First-principles data

rhombohedral Cu2MoBr6 in R-3, no. 148, cell parameters taken from Cu2MoCl6 / hybrid DFT (HSE06) / magnetic moment 0.22 μB per atom
orthorhombic FeCo in Pnma, no. 62 / HISS / magnetic moment 2.43 μB per atom; vs measured: FeCo (phase not stated): saturation moment per atom = 2.4 μB (293 K)
Mg5Ni3O8 in R-3m, spins parallel / PBEsol+SOC / magnetic moment 0.37 μB per atom
orthorhombic Ti3WAlCo in Amm2, no. 38 / DFT (r2SCAN) / magnetic moment 0.12 μB per atom
Fe2AlB2 MAB phase / hybrid DFT (HSE06) / magnetic moment 0.62 μB per atom; vs measured: saturation moment per atom = 0.48 μB (2 K, saturation magnetisation)
rhombohedral RbSmO2 in R-3m, no. 166 / hybrid DFT (HSE06) / magnetic moment 1.25 μB per atom
Co2FeNi6 in C2/m / DFT (r2SCAN) / magnetic moment 1.20 μB per atom
rhombohedral Fe4ZnGa3 in R-3m, no. 166, [1-100] axis strained uniaxially by -1.6% / DFT (PBEsol) / magnetic moment 0.51 μB per atom